Simulation summary

## FeTa2Se6 (Cmcm)
DFT-HSE06 results
calculated lowest direct bandgap: 1.66 eV

## Cs<sub>2</sub>TeO<sub>3</sub> (P321)
DFT-HSE06 results
calculated lowest direct bandgap: 4.86 eV

## Cs<sub>2</sub>NaFe<sub>3</sub>O<sub>6</sub> (P2<sub>1</sub>)
DFT-r2SCAN results
calculated lowest direct bandgap: 2.53 eV

## Mg<sub>2</sub>SnO<sub>4</sub> (Pnma)
DFT-r2SCAN results
calculated lowest direct bandgap: 2.60 eV

## Li<sub>2</sub>TcO<sub>3</sub> (C2/m)
DFT-r2SCAN results
calculated lowest direct bandgap: 1.82 eV

## RbSrCl3 (Pm-3m)
r²SCAN0 results
calculated lowest direct bandgap: 7.29 eV
volumetric mass density: 2.59 g/cm³
energy above the convex hull of competing phases: 71 meV atom⁻¹

## SrPbHf<sub>2</sub>O<sub>6</sub> (Imm2)
r²SCAN+rVV10 results
calculated lowest direct bandgap: 4.11 eV

## Nd3MnAlS7 (P6_3)
DFT-r2SCAN results
remark: 4f levels left out
calculated lowest direct bandgap: 2.01 eV

## HeCdV2O6 (C2/m)
DFT-HSE06 results
calculated lowest direct bandgap: 4.14 eV

## SbBO<sub>3</sub> (P2<sub>1</sub>/c)
DFT-HSE06 results
calculated lowest direct bandgap: 5.26 eV

## Rb<sub>2</sub>MoSe<sub>4</sub> (Pnma)
HSEsol results
calculated lowest direct bandgap: 1.58 eV
volumetric mass density: 4.24 g/cm³
energy above the convex hull of competing phases: 63 meV atom⁻¹

## ordered Cs<sub>3</sub>Sb<sub>0.5</sub>As<sub>0.5</sub> (R-3m)
DFT-HSE06 results
calculated lowest direct bandgap: 1.74 eV

## cubic Ba2BiTaO6 (Fm-3m)
r²SCAN+rVV10 results
calculated lowest direct bandgap: 2.94 eV
measured: Ba2BiTaO6 (R-3): band gap = 3.2 eV (film, 40 nm, optical absorption)

## Ba2LaTaO6 (P21/c)
DFT-HSE06 results
calculated lowest direct bandgap: 5.20 eV

## PbHSBr (C2/m)
DFT-HSE06 results
calculated lowest direct bandgap: 3.09 eV

## Li<sub>3</sub>TlO<sub>2</sub> (R-3m)
r²SCANh results
calculated lowest direct bandgap: 2.69 eV
volumetric mass density: 6.09 g/cm³
energy above the convex hull of competing phases: 17 meV atom⁻¹

## Ti2O3(SO4) (F222)
DFT-HSE06 results
calculated lowest direct bandgap: 5.21 eV
volumetric mass density: 2.24 g/cm³
energy above the convex hull of competing phases: 25 meV atom⁻¹

## NaLiTiO<sub>3</sub> (C2/m)
DFT-HSE06 results
calculated lowest direct bandgap: 4.96 eV
volumetric mass density: 3.52 g/cm³

## CsLuO2 (R-3m)
DFT-HSE06 results
calculated lowest direct bandgap: 4.09 eV

## NaAuO2 (Pmmm)
DFT-HSE06 results
calculated lowest direct bandgap: 3.09 eV

## Nd<sub>3</sub>O<sub>4</sub>Cl (Pmma)
DFT-HSE06 results
remark: 4f levels left out
calculated lowest direct bandgap: 2.85 eV

## ordered K<sub>0.5</sub>Na<sub>0.5</sub>HgCl<sub>3</sub> (Pmc2<sub>1</sub>)
DFT-HSE06 results
calculated lowest direct bandgap: 3.75 eV

## Tl2GeS3 (P-1)
DFT-HSE06 results
calculated lowest direct bandgap: 2.43 eV

## Al<sub>2</sub>SiS (Pna2<sub>1</sub>)
DFT-r2SCAN results
calculated lowest direct bandgap: 1.89 eV

## Ba3Bi2Si3O12 (P-3)
HSEsol results
calculated lowest direct bandgap: 4.58 eV
calculated electronic band gap E<sub>g</sub> with SOC included: 4.05 eV
volumetric mass density: 5.82 g/cm³
energy above the convex hull of competing phases: 42 meV atom⁻¹

## Cs<sub>2</sub>BiCuI<sub>6</sub> (R3m)
DFT-HSE06 results
calculated lowest direct bandgap: 2.43 eV

## ordered PdBr<sub>0.4</sub>Cl<sub>1.6</sub> (C2/m)
DFT-HSE06 results
calculated lowest direct bandgap: 2.08 eV

## Li<sub>7</sub>O<sub>2</sub>Br<sub>3</sub> (Cmmm)
DFT-PBE results
calculated lowest direct bandgap: 3.62 eV

## zircon-type HfSiO<sub>4</sub>
PBE0 results
calculated lowest direct bandgap: 8.39 eV
volumetric mass density: 6.94 g/cm³
energy above the convex hull of competing phases: -24 meV atom⁻¹
measured: density = 7 g/cm³ (hafnon, zircon type)

## KGdCuI5 (C2/c)
DFT-r2SCAN results
calculated lowest direct bandgap: 1.52 eV

## Lu<sub>3</sub>PS<sub>3</sub> (Pm-3m)
DFT-HSE06 results
calculated lowest direct bandgap: 0.95 eV

## VOF (Pmn2<sub>1</sub>)
DFT-HSE06 results
calculated lowest direct bandgap: 2.41 eV